tetragonal rutile tin dioxide, biaxially strained by +1% in the (100) plane
functional: PET-OMAD-S+D3(BJ) (machine-learned potential)
average volume per atom: 12.1 Å³/atom
experiment: unstrained SnO2 (P42/mnm): volume = 11.92 Å³/atom (diffraction)

trigonal InAlWO6 in P-31c, +1% biaxial strain in the (0001) plane
functional: DFT (PBEsol)
lowest optical-branch frequency at the BZ center (negative for an imaginary mode): 101.0 1/cm
average ε<sub>∞</sub>: 5.137
isotropically averaged refractive index n(λ → ∞): 2.266
birefringence Δn (n<sub>e</sub> − n<sub>o</sub>): -0.131

Ag<sub>2</sub>CdGeSe<sub>2</sub>Te<sub>2</sub> in C2, +1% [010] uniaxial strain
functional: DFT-LDA
remark: without LO-TO splitting
top zone-centre optical mode: 251 1/cm

A15 V<sub>3</sub>Sn, -1.5% [110] uniaxial strain, lateral dimensions fixed
functional: DFT (r2SCAN)
remark: without LO-TO splitting
top zone-centre optical mode: 275 1/cm

Cd<sub>3</sub>HgTl<sub>4</sub>Cl<sub>4</sub> in I-42m
functional: vdW-DF3-opt1
remark: doubtful: it includes the strain energy of another functional's geometry
formation enthalpy: -0.63 eV/atom

CsBeBrCl<sub>2</sub> in Cc, -2.4% [100] uniaxial strain
functional: DFT (r2SCAN)
lowest optical-branch frequency at the BZ center (negative for an imaginary mode): 30.23 1/cm
average ε<sub>∞</sub>: 2.585
isotropically averaged refractive index n(λ → ∞): 1.608

RbScGeCl6 in P312, -1.5% biaxial strain in the (10-10) plane
functional: DFT (PBEsol)
lowest optical-branch frequency at the BZ center (negative for an imaginary mode): 22.06 1/cm

Sc<sub>2</sub>AlTl in Fm-3m
functional: MS2
average volume per atom: 21.2 Å³/atom

GaAlNSb in Cc
functional: hybrid DFT (HSE06)
remark: doubtful
orientationally averaged effective hole mass (harmonic average): 0.883 m_e

YWO<sub>4</sub> in C2/c
functional: hybrid DFT (HSE06)
remark: doubtful: a missing or small moment may come from starting with too little spin, or none
DOS near E<sub>F</sub> (about ±0.4 eV): 0.184 states/eV per atom

TaNO in C2/m
functional: HISS+SOC
theoretical minimum vertical band gap: 4.258 eV
experiment: smallest direct gap = 2.59 eV (powder, optical)

Zr<sub>4</sub>C<sub>2</sub>TeSe in P-6m2
functional: HISS
average volume per atom: 17.0 Å³/atom

K<sub>2</sub>PtS<sub>2</sub> in Immm
functional: mBJ
remark: doubtful
orientationally averaged effective hole mass (harmonic average): 1.957 m_e

Al<sub>3</sub>NP<sub>2</sub> in P3m1, under 20 GPa
functional: DFT (PBEsol)
lowest optical-branch frequency at the BZ center (negative for an imaginary mode): 28.23 1/cm

Ge5SiC2 in R3m
functional: DFT (r2SCAN)
DOS near E<sub>F</sub> (about ±0.2 eV): 0.089 states/eV per atom

ZrCu<sub>2</sub>Sn<sub>2</sub> in I4/mmm
functional: MACE-MPA-0 (machine-learned potential)
lowest optical-branch frequency at the BZ center (negative for an imaginary mode): -38.07 1/cm

In4GeBi2S in I-42m
functional: PET-MAD-S 1.6 (machine-learned potential)
B<sub>0</sub>: 42 GPa

BaPbS<sub>2</sub> in Pm
functional: DFT (r2SCAN)
m<sub>e</sub>*: 0.33 m_e

Hf<sub>2</sub>TaSe<sub>4</sub>Te<sub>2</sub> in P3m1, -1% [1-100] uniaxial strain
functional: rVV10
remark: without LO-TO splitting
top zone-centre optical mode: 220 1/cm

CuHg<sub>2</sub>GaTeS<sub>3</sub> in Cm
functional: PET-OMat-S (machine-learned potential)
G<sub>VRH</sub>: 21.18 GPa
modulus of elasticity (Hill average): 55.93 GPa
highest phonon frequency at q = 0 for the cell used in the calculation: 296.4 1/cm
formation energy referenced to the I-42m phases of CuHg<sub>2</sub>GaTe<sub>4</sub> and CuHg<sub>2</sub>GaS<sub>4</sub>: 21.50 meV per atom
Poisson's ratio from the Hill-averaged bulk and shear moduli: 0.320
isotropic aggregate V<sub>P</sub>: 3.564 km s⁻¹

monoclinic MgHg4SSeTe3 in Cm
functional: DFT (r2SCAN)
lowest optical-branch frequency at the BZ center (negative for an imaginary mode): 14.76 1/cm

LiMg<sub>2</sub>AlO<sub>4</sub> in I-42m
functional: MACE-MPA-0 (machine-learned potential)
average volume per atom: 11.4 Å³/atom

NaCa<sub>2</sub>PO in P4/mmm
functional: DFT (r2SCAN)
orientationally averaged effective hole mass (harmonic average): 0.279 m_e

MoRuHg in I4mm
functional: LAK
average volume per atom: 17.9 Å³/atom

LaScP in I4/mmm
functional: DFT (r2SCAN)
elastic constant C<sub>33</sub>: 128.8 GPa
elastic constant C<sub>44</sub>: 27.49 GPa
Poisson's ratio from the Hill-averaged bulk and shear moduli: 0.298
isotropic aggregate V<sub>P</sub>: 4.923 km s⁻¹
polycrystalline shear wave velocity: 2.641 km s⁻¹
Debye temperature (elastic): 305.7 K

ZrMoN<sub>2</sub> in P312
functional: DFT (PBEsol)
B<sub>0</sub>: 306 GPa

VNi<sub>5</sub> in C2/m, +0.5% [001] uniaxial strain
functional: hybrid DFT (HSE06)
theoretical E<sub>gap</sub>: 0.00 eV

NiPtCu<sub>8</sub> in P4/m, under biaxial strain of +1.6% in the (001) plane, other dimensions fixed
functional: DFT (r2SCAN)
lowest optical-branch frequency at the BZ center (negative for an imaginary mode): 105.9 1/cm

BiGaSeO6 in P312
functional: DFT (PBEsol)
orientationally averaged effective hole mass (harmonic average): 0.582 m_e
G<sub>VRH</sub>: 67.76 GPa
modulus of elasticity (Hill average): 176.9 GPa
elastic constant C<sub>11</sub>: 278.3 GPa
elastic constant C<sub>12</sub>: 132.4 GPa

TiNb<sub>5</sub>N<sub>6</sub> in P-62m
functional: DFT (r2SCAN)
ρ<sub>ph</sub>(300 K) in the ab plane: 48.01 μΩ·cm
ρ<sub>ph</sub>(300 K) along c: 22.83 μΩ·cm
electron-phonon mass enhancement parameter λ: 0.348
electronic mean free path ℓ at 300 K: 5.849 nm

Li<sub>5</sub>Zn<sub>4</sub> in P-3m1
functional: SCAN+rVV10
remark: doubtful: it includes the strain energy of another functional's geometry
formation enthalpy: -0.23 eV/atom

Ti2W2N3 in I4/mmm
functional: HSEsol
average volume per atom: 10.3 Å³/atom